Computed values

With LDA, we obtain for Mg2ZnO3 [P-3m1, trigonal] (-0.8% strain applied along the [1-100] axis) an energy relative to the unstrained cell of 0.527 meV/atom and a uniaxial stress, positive in tension of -2.275 GPa.

Calculations on SbGa4PAs4 [Cm, monoclinic] with PBE (remark: doubtful: the gap is so narrow that the bands may be inverted) yield a hole mass (harmonic mean over directions) of 0.540 m_e.

Calculations on In4PAs3 [Pc] with PET-MAD-S 1.6 (machine-learned potential) yield a bulk modulus of 58 GPa.

With PET-OMAD-S (machine-learned potential), we obtain for WMoS6 [P4/mmm] a volume of 24.9 Å³/atom.

With PET-OMat-S+D3(BJ) (machine-learned potential), we obtain for ScInAlGaO6 [R3, rhombohedral] (-0.75% isotropic strain within the (0001) plane) a volume of 10.6 Å³/atom.

Calculations on Co2RuNi [P-6m2, hexagonal] with MACE-MPA-0 (machine-learned potential) (remark: not the ground state) yield an energy of formation of 0.13 eV/atom.

With PET-OMat-S (machine-learned potential), we obtain for disodium selenate [Fddd, orthorhombic] (+2.4% strain applied along the [001] axis) a volume of 14.8 Å³/atom. In experiments on unstrained Na2SeO4 (Fddd), the volume is 13.94 Å³/atom (diffraction).

With r2SCAN, we obtain for ordered Zn0.25Hg0.75Se [P-43m, cubic] a volume of 27.7 Å³/atom.

Calculations on ScAl3O6 [R-3, rhombohedral] with MACE-MPA-0+D3(BJ) (machine-learned potential) (remark: without LO-TO splitting) yield a top optical phonon of 701 cm-1.

Calculations on NaLaZr2O6 [Pmma, orthorhombic] (+1.2% isotropic strain within the (010) plane) with PBE yield a mean electron mass of 0.79 m_e.

Calculations on ZrTaN2 [P-3m1] (on the lattice of ZrMoN2) with LAK yield a density of states within about 0.2 eV of the Fermi level of 0.364 states/eV per atom and a mean Fermi velocity of 5.494 10⁵ m/s.

With PBE, we obtain for FeCoNi2B4 [Pm, monoclinic] a density of states within about 0.2 eV of the Fermi level of 0.414 states/eV per atom.

Calculations on GaAlP2 [Cm] (Cm order with 56% unlike pairs) with r2SCAN yield a volume of 20.4 Å³/atom.

Calculations on TlGaSeTe [C2] with PBE yield a volume of 31.3 Å³/atom.

With PBE, we obtain for SnAl3 [Cmmm, orthorhombic] a computed band gap of 0.00 eV.

Calculations on Mo3TaS6Se2 [P3m1, trigonal] (-3% isotropic strain within the (0001) plane) with PBE+D3(BJ) yield a lattice constant a of 3.123 Å, a lattice constant c of 24.61 Å, a density of 6.541 g/cm³, a mean distance to the nearest neighbour of 2.419 Å, a shortest distance from Mo to its first shell of neighbours of 2.382 Å and a longest distance from Mo to its first shell of neighbours of 2.511 Å.